formula  space group  system  theory  remark  result
TaMnGa4Al2  P4/nmm  -  r²SCAN  -  maximum on-site magnetic moment 3.12 μ_B; saturation magnetisation μ_0M_s 0.00 T; Fermi-level spin polarization magnitude 0.00 %; magnetic energy difference ΔE = E_other − E_FM (lowest-energy other order) -82 meV per magnetic atom
Cs2PaO3  Cmcm  -  r²SCAN+rVV10  -  maximum on-site magnetic moment 0.37 μ_B; saturation magnetisation μ_0M_s 0.00 T; magnetic energy difference ΔE = E_other − E_FM (lowest-energy other order) -12 meV per magnetic atom
lead(II) oxide (PbO)  C2/c  (0 1 0)-oriented surface  r²SCAN  -  surface energy 0.20 J m⁻²
B3Se2S  P-3m1  -  HSE06 with spin-orbit coupling  -  calculated band gap E_g 2.45 eV
Ba3As2S6  R3c  -  r²SCAN  -  electron DOS mass 6.07 mₑ; density of states effective mass of holes m_dh 1.90 mₑ; smallest vertical gap to the next band up among states near the conduction band edge 0.03 eV; effective electron mass m_n* in the direction of lowest mass 2.08 mₑ; electron effective mass in the heaviest direction 2.44 mₑ; splitting between the spin-up and spin-down conduction band minima 0.00 eV
C2AS (Ca2Al2SiO7)  P2_1  -  an estimate of Ce³⁺'s light (PBEsol ΔSCF and a learned potential's force constants, scaled to measurement)  -  estimated Ce³⁺ 5d–4f photoluminescence (PL) energy 3.09 eV
Zr36Ni11PbN12  Pmm2  -  r²SCAN  -  net magnetization 0.00 μB/atom
ScZrBi2  P-3m1  (10-10) surface  r²SCAN  on (10−10), N next to Sc and Zr, H to Zr  dissociation barrier of adsorbed NH3 (r2SCAN) 1.02 eV; transition-state (TS) energy for NH3 splitting at the r2SCAN level -0.18 eV; final-state energy for NH3 dissociation onto adjacent sites (r2SCAN) -1.14 eV
LaGe30MoTe32  R3m  -  r²SCAN+rVV10  -  bulk elastic modulus 36 GPa
NiPtO3  R3c  -  r²SCAN+U  -  atomic volume 10.4 Å^3/atom
Ba8Mo8O31(O2)  P1  -  r²SCAN  -  bulk elastic modulus 61 GPa
W2CrZn3Al6  P2_1/m  -  r²SCAN+rVV10  -  maximum on-site magnetic moment 2.49 μ_B; saturation magnetisation μ_0M_s 0.00 T; Fermi-level spin polarization magnitude 0.00 %; magnetic energy difference ΔE = E_other − E_FM (lowest-energy other order) -42 meV per magnetic atom
CsCe12O24  P-3m1  -  r²SCAN  -  calculated density 6.95 g cm⁻³; decomposition energy (negative if stable) 3 meV/atom; atomisation energy per atom 6.77 eV per atom; total DOS at the Fermi energy 0.38 per eV per atom
Sc11Hg4B20  P-3m1  -  r²SCAN  -  calculated density 6.02 g cm⁻³; decomposition energy (negative if stable) 17 meV/atom; atomisation energy per atom 5.65 eV per atom; total DOS at the Fermi energy 0.32 per eV per atom
rhenium triboride (ReB3)  R-3m  -  r²SCAN  -  atomic volume 9.1 Å^3/atom
Ti4TaN5  Immm  -  r²SCAN  -  net magnetization 0.00 μB/atom
MgBeTe2  Pna2_1  -  r²SCAN  -  calculated density 4.31 g cm⁻³; decomposition energy (negative if stable) 37 meV/atom; atomisation energy per atom 3.24 eV per atom
(1 1 2)-oriented ZrAl2Ge surface  I4/mmm  -  RPBE  -  O adsorption energy (RPBE) -1.24 eV
KTi9NbGa26O5  I4mm  -  r²SCAN  -  net magnetization 0.00 μB/atom
Pd3As2Se4  Pbca  -  PBEsol  -  atomic volume 18.9 Å^3/atom
KSbS2  P2/c  -  PBEsol  -  E_b (hydrogenic donor) 7.4 meV; orbit radius of a donor electron in the hydrogenic model 31.8 Å; total (electronic + ionic) dielectric constant ε_0 for screening of a point charge 33.2
CsKCuPO4  P212121  -  r²SCAN  -  calculated density 4.02 g cm⁻³; decomposition energy (negative if stable) 53 meV/atom; atomisation energy per atom 4.54 eV per atom
Be9Zn3As4Te6  C222  -  r²SCAN  -  atomic volume 20.0 Å^3/atom
NaSr4GdAg6(AsO4)6  P1  -  HSE06  -  calculated band gap E_g 3.08 eV
Li6Ir7Te14  P-3m1  -  r²SCAN+D4  -  calculated density 8.99 g cm⁻³; decomposition energy (negative if stable) 44 meV/atom; total DOS at the Fermi energy 0.10 per eV per atom
Ca2Cd15Al2Si6O32  P-1  -  r²SCAN  -  rigidity modulus 38 GPa; tensile modulus 103 GPa
nickel trialuminide (NiAl3)  Cmcm  (1 1 0)-oriented surface, no spin  r²SCAN  -  workfunction 4.25 eV
(0 2 3)-oriented Ti3AlN surface  Cmcm  -  r²SCAN  -  surface energy 2.25 J m⁻²
In6IrO12  R-3  -  r²SCAN+rVV10  -  net magnetization 0.00 μB/atom
alpha-molybdenum ditelluride  -  hydrogen in an interstitial position (H_{i})  the study of a defect (r²SCAN+rVV10, against HSE06's band edges)  -  formation energy of the defect with the Fermi level at mid-gap, under growth conditions that favour it 1.06 eV
MnNi2CdSb2  I-42d  -  r²SCAN  -  bulk elastic modulus 102 GPa
Zn4TcN5  I-4  -  HSE06  -  atomic volume 12.2 Å^3/atom